crystal & symmetry & case & functional & result & measured \\
\hline
Ag2ThF6 & P-62m & wavelength: 1064 & at 1064 nm, r2SCAN carried to HSE06's gap by Miller's rule & d$_{eff}$ (1064 nm, best phase-matching direction) 0.00 pm/V; nonlinear optical figure of merit d²/n³ for phase matching at 1064 nm 0.00 pm²/V²; powder d$_{eff}$ (λ = 1064 nm) 0.34 pm/V; d$_{max}$ at 1064 nm for E(2ω) ∥ E(ω) 0.50 pm/V & - \\
Li2OsGa2 & R-3m & - & r2SCAN & magnetic moment per atom 0.00 μB/atom & - \\
K$_{2}$TeCl$_{4}$ & P4/mmm, No. 123 & - & HSE06 & computed lowest direct bandgap 2.15 eV & - \\
rock-salt YbSe & Fm-3m & - & PBEsol, Reuss's bound at 300 K & B$_{R}$ (300 K, PBEsol) 56.2 GPa & bulk modulus 61 GPa (powder, high-pressure X-ray diffraction) \\